First-principles data

When Y3Ir in Cmcm is calculated with r2SCAN meta-GGA, the volume per atom is 27.3 Å³/atom.
We ran r2SCAN meta-GGA on LaPt6Ga4 in P-6m2 and found that its optical absorption per unit volume of a small spherical particle in water between 400 and 700 nm is 16 μm²/μm³ and its optical absorption per unit volume of a small spherical particle in water between 700 and 1350 nm is 5.0 μm²/μm³.
When NaTl2ScI6 in R3 is calculated with r2SCAN+rVV10, the avg. Bader vol. (Na) is 9.8 Å³, the avg. Bader vol. (Tl) is 35.5 Å³, the avg. Bader vol. (Sc) is 11.4 Å³ and the avg. Bader vol. (I) is 49.9 Å³.
When Tl2SbF5 in Cmcm is calculated with r2SCAN+rVV10, the electron effective mass along [100] is 0.32 m_0, the electron mass parallel to the c-axis is 0.58 m_0 and the electron effective mass along b is 1.4 m_0.
We ran r2SCAN meta-GGA on hexagonal BiPO4 in P3121 and found that its dE_g/dP is 14.1 meV/GPa, its calculated bandgap volume deformation potential αV is -0.89 eV, its calculated slope of the minimum direct gap vs. ln(V/V0) is -1.77 eV and its bulk modulus is 63.0 GPa. Experimentally, BiPO4 (P21/c) has a bulk modulus of 117 GPa (high-pressure powder X-ray diffraction).
When Ca2TiO4 in I4/mmm is calculated with GW (G₀W₀@r2SCAN), the calculated minimum vertical gap between the valence and conduction bands is 4.39 eV, the quasi-particle pole strength at the valence band top is 0.74 and the quasi-particle pole strength at the conduction band bottom is 0.76.
When Rb2PoAt6 in I4/m is calculated with r2SCAN+rVV10, the shortest Po–At bond length is 3.11 Å and the shortest Rb–At bond length is 3.86 Å.
When LaCu2SbAs in P4/nmm is calculated with r2SCAN meta-GGA, the optical absorption per unit volume of a small spherical particle in water between 400 and 700 nm is 13 μm²/μm³ and the optical absorption per unit volume of a small spherical particle in water between 700 and 1350 nm is 6.2 μm²/μm³.
We ran r2SCAN+rVV10 on ordered Cs0.25Na0.75PbCl3 in Im-3 and found that its shortest Na–Cl bond length is 2.73 Å, its shortest Pb–Cl bond length is 2.86 Å and its shortest Cs–Cl bond length is 3.80 Å.
When LiTlMnCl4 in P21/m is calculated with r2SCAN+U+rVV10, the electron effective mass for density of states calculations is 2.4 m_0, the effective density of states in the conduction band at room temperature is 9.3e+19 cm^-3, the ΔE to next CB (same spin) is 0.04 eV, the effective mass of a hole (m*h) is 3.0 m_0, the density of states effective mass of holes is 4.7 m_0 and the valence band effective density of states Nv at room temperature is 2.5e+20 cm^-3.
We ran r2SCAN+rVV10 shifted to the HSE06 gap on Ba2ZnS3 in Pnma and found that its n∞ is 2.24, its optical dielectric constant is 5.00, its index of refraction n for 589 nm light is 2.33, its Δn (long-wavelength limit) is 0.026, its refractive-index anisotropy at 589 nm is 0.039 and its νd is 17.
We ran r2SCAN meta-GGA on ScZnSb2 in Cm and found that its ε2^inter(3 eV) is 16 and its ε2^inter(5 eV) is 8.6.
When AgPt2Se4 in P2/m is calculated with r2SCAN meta-GGA, the volume per atom is 22.4 Å³/atom.
We ran r2SCAN meta-GGA on Sc3Ni11Si4 in P63/mmc and found that its shortest Ni–Si bond length is 2.23 Å and its shortest Sc–Si bond length is 2.69 Å.
We ran r2SCAN meta-GGA on ScMgCuGa in F-43m and found that its unscreened Drude plasma energy is 5.49 eV, its lowest plasmon energy ħω_pl is 13.43 eV, its −ε′/ε″ (633 nm) is 0.27, its opaque-surface solar absorptance α_sol is 42 %, its light transmittance τv of a 10 nm layer is 37 % and its mean imaginary dielectric constant ε₂ due to interband transitions at wavelengths of 800 to 2500 nm is 24.
We ran r2SCAN shifted to the HSE06 gap on InTaO4 in C2/m and found that its n∞ is 1.93, its optical dielectric constant is 3.72, its index of refraction n for 589 nm light is 1.96, its Δn (long-wavelength limit) is 0.051, its refractive-index anisotropy at 589 nm is 0.054 and its νd is 37.
When Nb6WMo5 in Immm is calculated with r2SCAN meta-GGA, the shortest Nb–Mo bond length is 2.78 Å and the shortest Nb–W bond length is 2.79 Å.
When La7Ru4C9 in C2/m is calculated with r2SCAN meta-GGA, the ρλ along the worst axis is 59.0 ×10⁻¹⁶ Ω m².
When Na2SrAg2As2 in R-3m is calculated with r2SCAN meta-GGA, the shortest Ag–As bond length is 2.66 Å, the shortest Na–Ag bond length is 3.03 Å and the shortest Sr–As bond length is 3.36 Å.
We ran r2SCAN+U on CuSeO4 in C2/c and found that its number of electrons in occupied 3d states per Cu atom is 9.2, its occupied Cu 3d band center relative to the valence band maximum is -3.32 eV, its number of electrons in occupied 4p states per Se atom is 1.4, its occupied Se 4p band center relative to the valence band maximum is -5.98 eV, its number of electrons in occupied 2p states per O atom is 4.9 and its occupied O 2p band center relative to the valence band maximum is -2.94 eV.
We ran r2SCAN meta-GGA on TaRh5Zn4 in P4/mmm and found that its shortest Rh–Zn bond length is 2.56 Å and its shortest Ta–Rh bond length is 2.65 Å.
When the 237Np Mössbauer spectrum of Cs3CaNp2O9 in P3m1 is calculated with r2SCAN meta-GGA, the site-averaged isomer shift δIS (rel. to NpAl2) is -67 mm/s.
When Li2PaUO6 in R-3 is calculated with r2SCAN meta-GGA, the magnetic moment per atom is 0.10 μB/atom.
We ran r2SCAN meta-GGA on SrPd2Sb2 in P4/nmm and found that its ρλ along the worst axis is 43.8 ×10⁻¹⁶ Ω m².